* Pd3Si [#62]: RPBE//rev-vdW-DF2 (remark: counts from a falsely ferromagnetic state of an element) formation energy -0.6 eV per atom; vs expt.: formation enthalpy = -252.3 kJ/mol
* β-diniobium nitride: rev-vdW-DF2 (remark: not checked against measurements) formation energy -1.0 eV per atom; vs expt.: formation enthalpy = -255.6 kJ/mol (298.15 K, combustion bomb calorimetry)
* Ni2Al3 [#164]: PBEsol on rescaled r2SCAN geometries formation energy -0.6 eV per atom; vs expt.: formation enthalpy = -0.58542 eV/atom (298 K)
* D022 titanium trialuminide [#139]: rev-vdW-DF2 formation energy -0.4 eV per atom; vs expt.: formation enthalpy = -147.7 kJ/mol (298 K, direct reaction calorimetry)
* Rh4Al13 [C2/m]: rev-vdW-DF2 formation energy -0.6 eV per atom
* TaP [I41md]: r2SCAN+rVV10//rev-vdW-DF2 (remark: not checked against measurements) formation energy (from solid Ta and black phosphorus) -1.0 eV per atom
* Zr5Al4 [#193]: rev-vdW-DF2 formation energy -0.4 eV per atom; vs expt.: formation enthalpy = -468 kJ/mol (Knudsen effusion)
* C40 niobium disilicide [#181]: RPBE//rev-vdW-DF2 formation energy -0.5 eV per atom; vs expt.: formation enthalpy = -138.1 kJ/mol, or -0.4771 eV/atom (hexagonal, 298 K)